{"compound": "orthorhombic NaZn2AlSe4", "space_group": "Fmm2", "method": "N12", "volume per atom [Å3/atom]": 24}
{"compound": "Cd3Zn2Se3Te2", "space_group": "Cm", "system": "-1.5% uniaxial strain along [100]", "method": "r²SCAN", "remark": "doubtful", "orientationally averaged effective hole mass (harmonic average) [m0]": 0.440}
{"compound": "trigonal Ag3Sn4", "space_group": "P-3m1", "method": "PET-OMat-S (machine-learned potential)", "lowest ω_opt(Γ) (< 0 if imaginary) [cm^-1]": 41.83}
{"compound": "trigonal Mg3Zn3Se5Te", "space_group": "P3m1", "method": "PBEsol0", "calculated Eg (direct) [eV]": 2.340}
{"compound": "cubic indium fluoride (InF3)", "space_group": "Pm-3m", "method": "GGA-PBEsol", "static dielectric constant": 6}
{"compound": "tetragonal RuCo2NiAl4", "space_group": "P4/mmm", "system": "+2.4% biaxial strain parallel to (100)", "method": "GGA-PBEsol", "mean density of states in a window of roughly ±0.2 eV centred on EF [states/eV per atom]": 0.483, "maximum site-projected spin moment [Bohr magnetons]": 0.169, "energy relative to the unstrained structure [meV/atom]": 13.09, "average of the two in-plane principal stresses (tension taken as positive) [GPa]": 7.259}
{"compound": "monoclinic C10H8Br2Fe", "space_group": "P21", "system": "under 3 GPa", "method": "rVV10", "volume per atom [Å3/atom]": 10, "experiment": "C10H8Br2Fe (P21) at ambient pressure: volume 11.53 Å³/atom (100 K, diffraction)"}
{"compound": "monoclinic C6H4BrNO", "space_group": "P21", "system": "under 2 GPa", "method": "r2SCAN+D3(BJ)", "volume per atom [Å3/atom]": 10, "experiment": "C6H4BrNO (P21) at ambient pressure: volume 11.84 Å³/atom (100 K, diffraction)"}
{"compound": "trigonal Pt2Al3", "space_group": "P-3m1", "system": "ε_[0001] = -1.2%, uniaxial", "method": "MEAM (force field)", "energy relative to the unstrained structure [meV/atom]": 1.859, "axial stress under uniaxial loading (tensile positive) [GPa]": -3.125}
{"compound": "rhombohedral strontium arsenide (Sr3As2)", "space_group": "R-3c", "method": "r²SCAN", "formation energy from the elements [eV per atom]": -1.3, "experiment": "Sr3As2 (phase not stated): formation enthalpy -147.3 kcal/mol (298 K)"}
{"compound": "CoSnH6", "space_group": "R-3", "method": "GGA-PBEsol", "formation energy from the elements [eV per atom]": 0.2}
{"compound": "triclinic PdPtSe2O6", "space_group": "P-1", "method": "B1WC", "calculated Eg (direct) [eV]": 2.759}
{"compound": "monoclinic In5P2Bi2Sb", "space_group": "C2", "system": "-1.5% biaxial strain parallel to (001)", "method": "HSE", "calculated band gap Eg [eV]": 0.0}
{"compound": "hexagonal CaCuOS", "space_group": "P63mc", "method": "GGA-PBEsol", "mass density [g/cm³]": 3.908, "⟨dNN⟩ [angstrom]": 2.078, "unit-cell parameter a [angstrom]": 3.693, "cell length c [angstrom]": 10.91, "first-shell ⟨d⟩ at the Cu site [angstrom]": 1.918}
{"compound": "In4P3As", "space_group": "R3m", "method": "TASK", "calculated Eg (direct) [eV]": 1.300}
{"compound": "orthorhombic bismuth selenide", "space_group": "Pnma", "system": "-0.75% biaxial strain parallel to (001)", "method": "M06-HF", "calculated band gap Eg [eV]": 6.0, "experiment": "unstrained Bi2Se3 (R-3m): optical gap 0.29 eV (295 K, onset of interband absorption in infrared transmittance)"}
{"compound": "trigonal Cd2Al2S4Se", "space_group": "P-3m1", "method": "MS2", "remark": "doubtful: it includes the strain energy of another functional's geometry", "formation energy from the elements [eV per atom]": -0.9}
{"compound": "rhombohedral MnAl2HfO6", "space_group": "R3", "method": "GGA-PBEsol", "remark": "not the ground state", "C44 [GPa]": 83.12, "maximum site-projected spin moment [Bohr magnetons]": 4.203, "polycrystalline Poisson's ratio ν (Hill average)": 0.290, "longitudinal wave speed cL in a polycrystal [km/s]": 6.895, "transverse wave speed cT in a polycrystalline solid [km/s]": 3.751, "θD from elastic constants [K]": 580.8}
{"compound": "triclinic Mg4ZnSSe4", "space_group": "P1", "system": "ε_[001] = -1%, uniaxial", "method": "HSE", "unit-cell parameter a [angstrom]": 5.856, "lattice parameter b [angstrom]": 7.156, "cell length c [angstrom]": 7.079, "mass density [g/cm³]": 3.423, "⟨dNN⟩ [angstrom]": 2.467, "shortest S nearest-neighbour distance [angstrom]": 2.374}
{"compound": "trigonal YGeTeO6", "space_group": "P312", "method": "MACE-MPA-0 (machine-learned potential)", "C44 [GPa]": 68.25, "polycrystalline Poisson's ratio ν (Hill average)": 0.301, "longitudinal wave speed cL in a polycrystal [km/s]": 6.189, "transverse wave speed cT in a polycrystalline solid [km/s]": 3.300, "θD from elastic constants [K]": 466.7}
{"compound": "hexagonal KNbS2", "space_group": "P-6m2", "method": "vdW-DF-C09", "B0 [GPa]": 82}
{"compound": "Ca2Al2Te5", "space_group": "P-3m1", "system": "-1.6% biaxial strain in the (0001) plane", "method": "r2SCAN+D3(BJ)", "volume per atom [Å3/atom]": 32}
{"compound": "orthorhombic FeMnPtAu5", "space_group": "Pmm2", "method": "MS-PBEl", "mean density of states in a window of roughly ±0.2 eV centred on EF [states/eV per atom]": 0.395, "spin polarization near the Fermi level [%]": -30.08, "maximum site-projected spin moment [Bohr magnetons]": 4.098}
{"compound": "tetragonal ScRuSn5", "space_group": "P4/mmm", "method": "PET-OMat-S (machine-learned potential)", "G_VRH [GPa]": 9.38, "Hill-averaged Young's modulus [GPa]": 26.93, "C11 [GPa]": 91.64, "C12 [GPa]": 73.25, "C13 [GPa]": 63.75, "C33 [GPa]": 67.66}
{"compound": "hexagonal ThBi", "space_group": "P63/mmc", "method": "PET-MAD-S 1.6 (machine-learned potential)", "remark": "without LO-TO splitting", "ω_max(Γ) [cm^-1]": 123}
{"compound": "tetragonal LaZn2SbAs", "space_group": "P4/nmm", "method": "TASK", "calculated band gap Eg [eV]": 0.0}
{"compound": "AcLaTl2Te3Se", "space_group": "C2/m", "system": "-1% biaxial strain in the (001) plane", "method": "GGA-PBEsol", "calculated band gap Eg [eV]": 1.0}
{"compound": "trigonal Al3SbAs2", "space_group": "P-3m1", "system": "ordered, space group P3m1, 17% unlike pairs", "method": "GGA-PBEsol", "volume per atom [Å3/atom]": 20}
{"compound": "trigonal TaMoFe4", "space_group": "P-3m1", "system": "+2.4% biaxial strain parallel to (0001)", "method": "r²SCAN", "mean density of states in a window of roughly ±0.4 eV centred on EF [states/eV per atom]": 0.919, "spin polarization near the Fermi level [%]": 2.18, "maximum site-projected spin moment [Bohr magnetons]": 2.470}
{"compound": "cubic CsSbN2", "space_group": "Fd-3m", "method": "HSE", "calculated band gap Eg [eV]": 1.4}
{"compound": "monoclinic Zn3Hg3Se5Te", "space_group": "C2/m", "system": "lattice fixed to that of Zn3Sn3Se5Te", "method": "GGA-PBEsol", "mean density of states in a window of roughly ±0.4 eV centred on EF [states/eV per atom]": 0.317}
{"compound": "Nb2Co3Cu", "space_group": "R-3m", "system": "+2% biaxial strain in the (10-10) plane, other dimensions held", "method": "SevenNet-0 (machine-learned potential)", "energy relative to the unstrained structure [meV/atom]": 13.95, "average of the two in-plane principal stresses (tension taken as positive) [GPa]": 8.223}